Computed values

Compound, Space group, System, Functional, Result, measured
Hf2ZrSe4Te2, P-3m1, +0.5% biaxial strain in the (0001) plane, rev-vdW-DF2, density of states within about 0.2 eV of the Fermi energy 0.207 states/eV per atom; total energy per atom referenced to zero strain 0.438 meV/atom; avg. in-plane stress (+ = tension) 0.579 GPa, -
rock-salt HfN, Fm-3m, "+2.4% strain along the [111] axis, no transverse cell relaxation", HSE06, density of states within about 0.2 eV of the Fermi energy 0.269 states/eV per atom; average electron speed at the Fermi level 12.04 10⁵ m/s; total energy per atom referenced to zero strain 9.287 meV/atom; longitudinal stress in uniaxial tension (+) or compression (−) 10.31 GPa, -
Co4N, Pm-3m, +1.5% biaxial strain in the (001) plane, PBEsol, density of states within about 0.2 eV of the Fermi energy 1.336 states/eV per atom; degree of spin polarisation around E_F -80.07 %; maximum site-projected spin moment 1.926 μ_B; total energy per atom referenced to zero strain 6.343 meV/atom; avg. in-plane stress (+ = tension) 7.193 GPa, "Co4N (Pm-3m): ordered moment 1.48 μB (film, for Co, 300 K, XMCD)"
PtCo8, I4/mmm, -, r2SCAN, density of states within about 0.2 eV of the Fermi energy 0.756 states/eV per atom; degree of spin polarisation around E_F -65.80 %; maximum site-projected spin moment 1.934 μ_B, -
Hf2V, C2/m, -, PBEsol, density of states within about 0.2 eV of the Fermi energy 1.282 states/eV per atom, -
hexagonal V4ZnAlC2, P-6m2, +2% [1-100] uniaxial strain, PBEsol, density of states within about 0.2 eV of the Fermi energy 0.553 states/eV per atom; total energy per atom referenced to zero strain 4.359 meV/atom; longitudinal stress in uniaxial tension (+) or compression (−) 6.015 GPa, -
rhombohedral La2AlTe, R-3m, -, LAK, density of states within about 0.2 eV of the Fermi energy 0.467 states/eV per atom; average electron speed at the Fermi level 4.696 10⁵ m/s, -
trigonal LuCu3P2, P-3m1, -, HSE06, density of states within about 0.2 eV of the Fermi energy 0.030 states/eV per atom; Hill shear modulus 39.77 GPa; Hill-averaged Young's modulus 107.0 GPa; single-crystal elastic constant C11 223.8 GPa; single-crystal elastic constant C12 86.44 GPa; single-crystal elastic constant C13 67.89 GPa, -